DFT results

Q: What does r2SCAN+rVV10 give for the BiScO4 (100) surface (space group I41md)?
A: The VBM depth below vacuum is 7.44 eV.

Q: What does DD-RSH-CAM with spin-orbit coupling give for LiTaO2 (space group P63/mmc)?
A: The calculated DD-RSH-CAM Eg(min. direct) − Eg(fundamental) is 0.00 eV.

Q: What does r2SCAN give for NaLa4Te5 (space group Immm)?
A: The total magnetic moment per atom is 0.00 μ_B/atom.

Q: What does HSEsol give for InNbO4 (indium orthoniobate) (space group P2/c)?
A: The ΔEf is -2.41 eV/atom.

Task: estimate the r2SCAN+U, scaled to measurement result for SrCa2O3 (space group P-3m1).
Answer: r²SCAN+U emission energy Eem of Mn²⁺ 2.10 eV

Q: What does PBEsol ΔSCF, scaled to measurement give for Na2BaSi2O6 (space group P21)?
A: The estimated energy of the first Ce³⁺ 4f–5d absorption band is 3.84 eV.

Task: estimate the r2SCAN result for Ba3TiO5 (space group I4/mcm).
Answer: ΔEf -3.18 eV/atom

Q: What does r2SCAN+rVV10 give for HgGeSe (space group Imm2)?
A: The ΔEf is -0.12 eV/atom.

Task: estimate the r2SCAN+rVV10 result for RaLaAuS3 (space group Cmcm) (remark: no self-trapped carrier was found).
Answer: self-trapping energy for holes 0.00 eV

Q: What does r2SCAN give for La17Sn6MoO36 (space group P1)?
A: The volume is 17.2 Å3/atom.

Q: What does r2SCAN give for ordered Ti5Ge1.5Si1.5 (space group P-62m)?
A: The ΔEf is -0.77 eV/atom.

Task: estimate the B3LYP result for Cu8Zn15BeAl8S32 (space group I-4).
Answer: ΔEf -1.07 eV/atom

Task: estimate the r2SCAN result for Fe6Co (space group R-3m).
Answer: volumetric mass density 8.10 g/cm3, formation energy ΔEcp relative to the most competing phases 8 meV/atom, cohesive energy of the solid 4.74 eV/atom and density of states at the Fermi level 0.60 per eV per atom

Q: What does r2SCANh give for Ba12Sr4Ti15GeO48 (space group Cm)?
A: The calculated band gap Eg is 3.55 eV.

Q: What does r2SCAN give for Rh2Ir3 (space group I4/mmm)?
A: The elastic shear modulus is 207 GPa and the modulus of elasticity in tension is 516 GPa.

Q: What does r2SCAN give for CrNi6Sn (space group P-6m2)?
A: The volume is 11.8 Å3/atom.

Q: What does r2SCAN give for In27AsP26 (space group F-43m)?
A: The r2SCAN-calculated ε_inf is 9.70.

Task: estimate the r2SCAN result for Mg3BiSb (space group P3m1).
Answer: volume 27.0 Å3/atom

Q: What does the study of adsorption in HSE06 (starting from r2SCAN+rVV10's structures) give for the (100) surface of Ag2HgSnTe2S2 (space group C2)?
A: The HSE06 adsorption energy of CO is -0.05 eV.

Task: estimate the HSEsol result for Ba2SrTeO6 (space group R-3).
Answer: volume 15.4 Å3/atom

Q: What does r2SCAN give for a neutral vacancy on the Ga sublattice in Sc6Ir7Ga16 (space group Fm-3m)?
A: The M_tot(with vacancy) − M_tot(pristine) is 0.00 μB.

Task: estimate the r2SCAN result for the (10-11) surface of Sc9Ga3O2 (space group P-3m1) (remark: on the Sc3O side of (10−11), next to Sc).
Answer: Ea(H2* dissociation, r2SCAN) 0.27 eV, r²SCAN co-adsorption energy of adjacent H2 fragments -2.04 eV and r2SCAN transition-state energy for H2 dissociation -0.13 eV

Task: estimate the r2SCAN result for the (101) surface of Sc2Ti2N3 (space group C2/m).
Answer: E_vac − EF 2.76 eV

Task: estimate the r2SCAN result for the Gd3Pd2 (120) surface (space group Pbam) (slab: large).
Answer: r²SCAN adsorption energy of OH -2.67 eV